First-principles data

Crystal	Symmetry	observed	Method	Speed of sound (longitudinal, polycrystalline) [km/s]	Transverse acoustic velocity v_T in polycrystalline form [km/s]	Elastic Debye temperature θ_D [K]
rock-salt aluminum arsenide	Fm-3m	AlAs (F-43m): longitudinal speed of sound = 5.7 km/s (approximate, derived from GaAs/AlAs superlattice line frequencies with elastic model, along growth axis, Raman folded acoustic phonons); AlAs (sphalerite, F-43m): Debye temperature = 417 K	PET-OMat-S (machine-learned potential)	5.279	2.953	368.7
fcc cobalt	-	Debye temperature = 410 K (cubic); Co (P63/mmc): longitudinal speed of sound = 5.88 km/s (293 K), transverse speed of sound = 3.049 km/s (298 K)	PET-OMat-S (machine-learned potential)	5.757	3.287	491.0